Computed values

We ran PBE+D3(BJ) on NaBiSe2 (space group R-3m) and found that its modulus of rigidity (Hill average) is 24.23 GPa, its polycrystalline Young's modulus (Hill) is 60.50 GPa, its elastic stiffness c11 is 81.68 GPa, its elastic stiffness c12 is 23.19 GPa and its elastic stiffness c13 is 25.98 GPa.
We ran PBE on Cs<sub>2</sub>Cd<sub>3</sub>N<sub>2</sub>Se (space group P6/mmm, hexagonal) (remark: doubtful) and found that its modulus of rigidity (Hill average) is 4.37 GPa, its polycrystalline Young's modulus (Hill) is 12.26 GPa, its elastic stiffness c11 is 56.56 GPa, its elastic stiffness c12 is 52.16 GPa, its elastic stiffness c13 is 3.45 GPa and its elastic stiffness c33 is 16.91 GPa.
We ran PBE on ScVAlAs (space group Pm) (+1.12% shear strain between [100] and [010]) and found that its N(E) within ~0.2 eV of E<sub>F</sub> is 0.479 states/eV per atom.
When MnAlF<sub>5</sub> (space group Cmcm, orthorhombic) (magnetic moments reversed on every other (001) plane) is calculated with optB86b-vdW+U (remark: doubtful: it includes the strain energy of another functional's geometry), the energy difference ΔE with respect to the ferromagnetically initialised state is -0.19 meV per Mn atom.
When Mg2CdWO6 (space group #44) is calculated with r2SCAN, the volume is 14.9 A^3/atom.
When Al<sub>2</sub>InN<sub>3</sub> (space group P-3m1, trigonal) is calculated with PET-OMat-S (machine-learned potential), the heat of formation is -0.63 eV atom⁻¹.
When PtCu (space group C2/m, monoclinic) (R-3m atomic arrangement) is calculated with PBEsol, the volume is 13.4 A^3/atom.
We ran PBE+U on EuPd<sub>2</sub>C<sub>2</sub> (space group Fddd, orthorhombic) and found that its a-axis length is 6.505 Å, its unit-cell edge length b is 9.514 Å and its lattice parameter c is 9.823 Å.
We ran r2SCAN on LuYZrTa (space group Pmm2, orthorhombic) and found that its longest Y–neighbour distance in the first coordination sphere is 3.460 Å.
When Ca<sub>3</sub>AsCl<sub>3</sub> (space group Pm-3m, cubic) is calculated with LDA, the orientationally averaged electronic relative permittivity ε<sub>r</sub>,∞ is 4.834, the n<sub>avg</sub> (long-wavelength limit, mean over directions) is 2.199 and the linear birefringence (e-ray index minus o-ray index) is 0.000.
We ran CHGNet 0.3.0 (machine-learned potential) on Ta<sub>3</sub>VO<sub>8</sub> (space group P2/m, monoclinic) and found that its modulus of rigidity (Hill average) is 34.56 GPa, its polycrystalline Young's modulus (Hill) is 95.83 GPa, its ν<sub>VRH</sub> is 0.387, its isotropic aggregate V<sub>P</sub> is 4.776 km/s, its v<sub>t</sub> (polycrystal) is 2.054 km/s and its Debye temperature from elastic constants is 300.2 K.
We ran PBEsol on Ru3Rh (space group P-6m2) and found that its ρ × λ (directional average) is 5.455 10⁻¹⁶ Ω m² and its (ρλ)_c is 7.240 10⁻¹⁶ Ω m².
When FeCoNi (space group P3m1, trigonal) is calculated with r2SCAN+rVV10 (remark: doubtful: it includes the strain energy of another functional's geometry), the heat of formation is 0.02 eV atom⁻¹.
We ran PBEsol on w-BN and found that its lowest optical phonon frequency at Γ (imaginary shown as negative) is 468.5 cm-1 and its orientationally averaged electronic relative permittivity ε<sub>r</sub>,∞ is 4.635. In the lab, BN (F-43m) shows an electronic permittivity of 4.46.
We ran PBE+D3(BJ) on ordered W<sub>0.75</sub>Mo<sub>0.25</sub>S<sub>2</sub> (space group P-6m2, hexagonal) (biaxial ε<sub>∥</sub> = -1.5%, (0001) plane) and found that its lowest optical phonon frequency at Γ (imaginary shown as negative) is 21.38 cm-1, its orientationally averaged electronic relative permittivity ε<sub>r</sub>,∞ is 11.80 and its n<sub>avg</sub> (long-wavelength limit, mean over directions) is 3.435.
We ran PBEsol on ScAgS2 (space group R3m) and found that its volume is 20.0 A^3/atom.
When Fe<sub>2</sub>PtNi (space group Cmmm, orthorhombic) is calculated with PBEsol, the N(E) within ~0.2 eV of E<sub>F</sub> is 0.630 states/eV per atom, the Fermi velocity averaged over the Fermi surface is 4.275 10⁵ m/s, the spin polarization P close to the Fermi level is -39.00 %, the largest single-site spin moment (m<sub>max</sub>) is 2.674 Bohr magnetons, the direction-averaged Drude plasma frequency is 5.946 eV and the ρ × λ (directional average) is 8.027 10⁻¹⁶ Ω m².
When InAlPSb (space group Pmm2, orthorhombic) (+2.4% strain applied along the [001] axis) is calculated with PBEsol, the lowest optical phonon frequency at Γ (imaginary shown as negative) is 63.85 cm-1.
When cubic SrTiO3 (space group Pm-3m) (-4.5% biaxial strain in the (111) plane) is calculated with r2SCAN, the CBM effective mass is 0.55 m₀. Experimentally, SrTiO3 (Pm-3m) has an electron mass of 1.8 mₑ (roughly, a density-of-states mass, at light doping, below 9 K, from the electronic specific heat, on Nb-doped single crystals).
When MnFePtAl (space group F-43m, cubic) is calculated with PBEsol, the heat of formation is -0.41 eV atom⁻¹.
When Ni<sub>2</sub>Ag<sub>3</sub>Cu<sub>2</sub>Ga (space group Pmmm, orthorhombic) (pressure: 3 GPa) is calculated with PBEsol, the N(E<sub>F</sub>) is 0.279 states/eV per atom.
When Li<sub>4</sub>BaMgSi<sub>2</sub> (space group Pmm2, orthorhombic) is calculated with PBEsol+D3 (remark: doubtful: the average over energy may be far from the value at the Fermi level itself, and can even change the other way), the N(E) within ~0.2 eV of E<sub>F</sub> is 0.163 states/eV per atom.
When HfSiC<sub>2</sub> (space group P3m1, trigonal) is calculated with PBE (remark: doubtful: it includes the strain energy of another functional's geometry), the heat of formation is -0.10 eV atom⁻¹.
When rhombohedral BaTiO<sub>3</sub> is calculated with PW91, the heat of formation is -3.31 eV atom⁻¹. In experiments on BaTiO3 (P4mm), the formation enthalpy is -1660 kJ/mol (298 K, Barin's thermochemical tables).
We ran PBEsol on L10 FeNi (space group P4/mmm) and found that its N(E) within ~0.2 eV of E<sub>F</sub> is 0.636 states/eV per atom, its Fermi velocity averaged over the Fermi surface is 4.525 10⁵ m/s, its spin polarization P close to the Fermi level is -30.30 % and its largest single-site spin moment (m<sub>max</sub>) is 2.517 Bohr magnetons. Experiment gives FeNi (alloy, Fm-3m) an ordered moment of 2.6 μB (for Fe, neutron diffuse scattering).
We ran HSE06@PBE on Ga<sub>5</sub>AlAs<sub>6</sub> (space group C222, orthorhombic) (biaxial ε<sub>∥</sub> = +2%, (001) plane) and found that its computed band gap E<sub>g</sub> is 0.71 eV.
We ran r2SCAN on YLuO<sub>3</sub> (space group I4/mcm, tetragonal) (at the lattice parameters of LaLuO<sub>3</sub>) and found that its computed band gap E<sub>g</sub> is 2.39 eV.
When Fe<sub>3</sub>CoPt<sub>3</sub>Ni (space group P2/m, monoclinic) is calculated with LDA, the total magnetic moment per atom is 1.46 μ_B/atom.
We ran PET-OMat-S (machine-learned potential) on CoNiAl<sub>2</sub> (space group Pm, monoclinic) (biaxial ε<sub>∥</sub> = -1.6%, (001) plane) and found that its strain energy is 6.282 meV/atom and its mean in-plane normal stress in the tension-positive convention is -5.291 GPa.
We ran PET-MAD-S 1.6 (machine-learned potential) on trigonal BaSi<sub>2</sub> (biaxial ε<sub>∥</sub> = -4.5%, (0001) plane) and found that its lowest optical phonon frequency at Γ (imaginary shown as negative) is 134.7 cm-1.
We ran r2SCAN on HfTiVN<sub>3</sub> (space group P3m1, trigonal) (remark: doubtful) and found that its N(E) within ~0.2 eV of E<sub>F</sub> is 0.489 states/eV per atom.
When Pb<sub>2</sub>ZnSe<sub>3</sub> (space group P-3m1, trigonal) (at the lattice parameters of Pb<sub>2</sub>CdSe<sub>3</sub>) is calculated with PBE, the computed band gap E<sub>g</sub> is 0.18 eV.